DFT results

At the hybrid DFT (HSE06) level, CaInSiH (P3m1) shows an average volume per atom of 19.9 Å³ per atom. At the PET-OMAD-S (machine-learned potential) level, MoNi2 (No. 191) shows an average volume per atom of 11.9 Å³ per atom. At the r2SCAN-L level, Ta3Pt4 (No. 139) shows an average volume per atom of 16.7 Å³ per atom. At the hybrid DFT (HSE06) level, CdHfAs2 (No. 166) shows an average volume per atom of 21.8 Å³ per atom. According to DFT (r2SCAN), Cd3Nd (No. 225) (remark: not the ground state) has an average volume per atom of 24.4 Å³ per atom. At the r2SCAN+D3(BJ) level, RbNaMgO2 (No. 15) (+1.5% biaxial strain in the (001) plane) shows an average volume per atom of 15.8 Å³ per atom. At the MACE-MPA-0 (machine-learned potential) level, Na3As-type trilithium phosphide (at 12 GPa) shows an average volume per atom of 12.0 Å³ per atom. When Li3P (P63/mmc) at ambient pressure is measured, the volume is 14.63 Å³/atom (167 K, diffraction). According to r2SCAN+D3(BJ), YHBrI (No. 186) (+1% uniaxial strain along [0001]) has an average volume per atom of 24.6 Å³ per atom. At the PET-OMat-S+D3(BJ) (machine-learned potential) level, Zn3HgSe4 (No. 8) shows an average volume per atom of 24.3 Å³ per atom. At the DFT (r2SCAN) level, Sn3PbS2Se2 (No. 12) shows an average volume per atom of 26.4 Å³ per atom. At the HSE06+D3(BJ) level, GaS (gallium monosulfide) (No. 166) shows an average volume per atom of 20.9 Å³ per atom. As measured, GaS (P63/mmc) has a volume of 21.57 Å³/atom (diffraction). At the DFT (r2SCAN) level, Cu3Al2NiO6 (No. 12) shows an average volume per atom of 10.1 Å³ per atom. At the GFN1-xTB (tight binding) level, ZrMoS4 (No. 59) (remark: doubtful: it relaxed to a cell whose proportions differ from the given one's by over 8%) shows an average volume per atom of 19.5 Å³ per atom. At the DFT-LDA level, Mg3S2Se (R3m) shows an average volume per atom of 23.1 Å³ per atom. According to MACE-MPA-0 (machine-learned potential), Y2Si2O7 (YPS) (No. 227) has an average volume per atom of 10.4 Å³ per atom. In the lab, Y2Si2O7 (C2/m) shows a volume of 12.92 Å³/atom (280 K, diffraction). At the AM05 level, IrB2 (iridium diboride) (No. 59) shows an average volume per atom of 9.4 Å³ per atom. According to DFT-LDA, Pt3In (No. 65) has an average volume per atom of 15.8 Å³ per atom. When Pt3In (Pm-3m) is measured, the volume is 15.86 Å³/atom (diffraction). According to hybrid DFT (HSE06), Cs2K2Mg4SbAs3 (I4mm) (+0.75% biaxial strain in the (001) plane) has an average volume per atom of 31.3 Å³ per atom. At the r2SCAN+rVV10 level, ZnAl2Se4 (P-42m) (+0.75% uniaxial strain along [110]) shows an average volume per atom of 23.7 Å³ per atom. In experiments on unstrained ZnAl2Se4 (I-4), the volume is 23.58 Å³/atom (diffraction). At the hybrid DFT (HSE06) level, SnHfSiGeO7 (P1) shows an average volume per atom of 13.2 Å³ per atom. At the GFN1-xTB (tight binding) level, InGa3P4 (No. 156) shows an average volume per atom of 23.2 Å³ per atom. According to DFT (r2SCAN), In2Al2PSb2As (No. 5) has an average volume per atom of 27.9 Å³ per atom. According to DFT (PBEsol), SrBi2ZrO6 (No. 146) (at 2 GPa) has an average volume per atom of 15.2 Å³ per atom. According to HISS, Ba3SrSn2S8 (C2) has an average volume per atom of 29.5 Å³ per atom. At the MS0 level, CoPd2Ni (No. 123) (remark: doubtful: the cell isn't fully relaxed) shows an average volume per atom of 12.9 Å³ per atom. According to rigid-ion Morse (force field), Ni2SiO4 (Fd-3m) has an average volume per atom of 9.5 Å³ per atom. In the lab, Ni2SiO4 (Fd-3m) shows a volume of 9.30 Å³/atom (293 K, diffraction). According to SevenNet-l3i5 (machine-learned potential), SrPbAlNbO6 (No. 216) has an average volume per atom of 12.4 Å³ per atom. According to PET-OMat-S+D3(BJ) (machine-learned potential), NbTe2Br2 (No. 2) has an average volume per atom of 28.3 Å³ per atom. According to hybrid DFT (HSE06), YTlGeCl6 (No. 149) has an average volume per atom of 32.8 Å³ per atom. At the PET-OMAD-S (machine-learned potential) level, HgZnSeS (Cc) shows an average volume per atom of 23.6 Å³ per atom. According to DFT (PBEsol), Al2SiTe (No. 122) has an average volume per atom of 26.2 Å³ per atom. According to AM05, Sr2PbO4 (strontium orthoplumbate) (No. 11) has an average volume per atom of 19.0 Å³ per atom. In the lab, Sr2PbO4 (Pbam) shows a volume of 15.47 Å³/atom (diffraction).